First-principles data

* Pa₃Ni₂B₂N₃ in I4/mmm: DFT-r2SCAN V/N 12 Å^3/atom
* Sn₃Rh₂Mg in R3m: DFT-r2SCAN V/N 21 Å^3/atom
* Ga₂NiCe in Cmcm: DFT-r2SCAN V/N 19 Å^3/atom
* NpOS in P4/nmm: DFT-r2SCAN V/N 16 Å^3/atom; vs measured: volume = 16.23 Å³/atom (diffraction)
* Ta₅Si₂Sb in I4/mcm: r²SCAN+rVV10 V/N 17 Å^3/atom
* OsBaF₆ in R3̄: DFT-r2SCAN V/N 14 Å^3/atom
* Al₂Ba₃Si₂H₄ in R3̄m: r²SCAN+rVV10 V/N 21 Å^3/atom
* Mg₃O₄H₂ in R3̄m: DFT-r2SCAN V/N 8 Å^3/atom